CsK2InCl6 in R-3 | vdW-DF3-opt1 | energy of mixing from K3InCl6 and Cs3InCl6 in the R-3 structure: 21.23 meV/atom
CdSnZn2Te4 in I-4 | DFT-PBEsol | hole mass (harmonic mean over directions): 0.465 m_e
antiperovskite Cr3GaN | PET-OMAD-S (machine-learned potential) | bulk modulus: 239 GPa
Ba2Lu2O5 in P4/mmm, +3% equibiaxial strain in (001) | r2SCAN+D4 | lowest optical phonon at the zone centre (negative if imaginary): 13.67 cm⁻¹ | mean electronic relative permittivity: 4.013 | long-wavelength refractive index (mean over directions): 2.003 | birefringence (extraordinary less ordinary index): 0.040
Sr2Ni2Si5Ge in Amm2, at 4 GPa | hybrid DFT (HSE06) | density of states within about 0.2 eV of the Fermi level: 0.243 states/eV per atom
Al2B2P3As in P3m1, +3% [0001]/[11-20] shear strain | PET-OMat-S (machine-learned potential) | energy relative to the unstrained cell: 2.275 meV/atom | shear stress: 1.471 GPa
orthorhombic SrCuO2, -1% equibiaxial strain in (010) | DFT-PBEsol (remark: without LO-TO splitting) | highest zone-center phonon frequency: 579 cm⁻¹ [expt.: unstrained SrCuO2 (Cmcm): highest zone-centre phonon 580 cm⁻¹ (single crystal, polarized far-infrared reflectivity fit)]
Cd4SnGeO8 in C2/m, under biaxial strain of +1.5% in the (010) plane, other dimensions fixed | DFT-PBEsol | calculated smallest direct gap: 0.225 eV
NaBaLaBr6 in P3 | DD-RSH-CAM | calculated band gap: 6.39 eV
Sc5Al2N7 in R-3m, +1% equibiaxial strain in (0001) | DFT (r2SCAN) | energy relative to the unstrained cell: 3.513 meV/atom | mean in-plane stress, positive in tension: 5.270 GPa
tantalum monoboride in Cmcm, +1.5% strain along [001], no Poisson relaxation | PBEsol+SOC | calculated band gap: 0.00 eV [expt.: unstrained TaB (Cmcm): band gap 0 eV (a metal, no gap)]
low-pressure magnesium boron nitride, +1.6% equibiaxial strain in (10-10) | hybrid DFT (HSE06) | calculated smallest direct gap: 2.580 eV | energy relative to the unstrained cell: 3.842 meV/atom | mean in-plane stress, positive in tension: 3.074 GPa
L12 Pt3Ni in Pm-3m | hybrid DFT (HSE06) | calculated band gap: 0.00 eV
SiSnO4 in Cmmm | PBEsol+U | calculated smallest direct gap: 2.029 eV
Mo2SSe2Te in Pm, -1% equibiaxial strain in (001) | HISS | calculated band gap: 1.45 eV
Mo2RhNi in Pmmm | BEEF-vdW | density of states within about 0.2 eV of the Fermi level: 0.822 states/eV per atom | mean Fermi velocity: 3.423 10⁵ m/s
Cs3RbPd2Se4 in C2 | DFT (r2SCAN) | density: 5.260 g/cm³ | mean distance to the nearest neighbour: 2.945 Å | lattice constant a: 8.749 Å | lattice constant b: 10.59 Å | lattice constant c: 7.692 Å | β of the conventional cell: 116.2 °
PrNiB2 in Amm2 | DFT-PBEsol (remark: not the ground state) | density: 6.691 g/cm³ | mean distance to the nearest neighbour: 1.976 Å | lattice constant a: 3.828 Å | lattice constant b: 4.902 Å | lattice constant c: 5.853 Å | mean distance from the B site to its first shell of neighbours: 1.619 Å
Zr4Al3 in P6/mmm | DFT (r2SCAN) | density: 5.363 g/cm³ | mean distance to the nearest neighbour: 2.794 Å | lattice constant a: 5.442 Å | lattice constant c: 5.382 Å | mean distance from the Zr site to its first shell of neighbours: 3.194 Å [expt.: density 5.3 g/cm³ (given as specific gravity), a = 5.43, c = 5.39 Å]
Sc4SiO8 in C2/m | DD-r2SCANH | calculated band gap: 6.43 eV
BaSrO4 in Cmmm, -0.5% equibiaxial strain in (100) | r2SCAN+D4 | energy relative to the unstrained cell: 0.415 meV/atom | mean in-plane stress, positive in tension: -0.891 GPa
fluorite-type cobalt disilicide in Fm-3m, +1% equibiaxial strain in (111) | r2SCAN+rVV10 | calculated band gap: 0.00 eV
BaBTe3 in P1 | AM05 (remark: doubtful: it includes the strain energy of another functional's geometry) | formation energy: -0.48 eV per atom
Ge2BiInTe5 in Cm | DFT-PBEsol (remark: doubtful: differences from other cells or methods may come from unequal k-meshes, smearings or other settings; without LO-TO splitting) | highest zone-center phonon frequency: 157 cm⁻¹
Gd2Ru3Pt in R-3m | DFT (r2SCAN) (remark: doubtful) | lowest optical phonon at the zone centre (negative if imaginary): 90.52 cm⁻¹
InSnS3 in P-31m, lattice fixed to that of InGeS3 | evGW@r2SCAN | calculated smallest direct gap: 2.198 eV
Ge2Sn5Si in Cmm2, under biaxial strain of +3% in the (001) plane, other dimensions fixed | DFT (r2SCAN) (remark: without LO-TO splitting) | highest zone-center phonon frequency: 316 cm⁻¹
YMnPb in P6_3/mmc, lattice fixed to that of ScMnPb | DFT (r2SCAN) | net magnetic moment: 1.10 μB per atom
BeZnGe2N4 in I-4, at 3 GPa | DFT-PBEsol | static dielectric constant: 10.0
KInSi2O6 in C2/c | DFT (r2SCAN) | density: 4.122 g/cm³ | mean distance to the nearest neighbour: 1.775 Å | lattice constant a: 9.990 Å | lattice constant b: 9.439 Å | lattice constant c: 5.390 Å | β of the conventional cell: 104.0 °
TaV4Mo3 in P4/mmm | PET-OMat-S (machine-learned potential) (remark: without LO-TO splitting) | highest zone-center phonon frequency: 278 cm⁻¹
high-pressure clinoenstatite (magnesium metasilicate) in C2/c, -1.5% equibiaxial strain in (001) | MS1 | energy relative to the unstrained cell: 3.532 meV/atom | mean in-plane stress, positive in tension: -3.495 GPa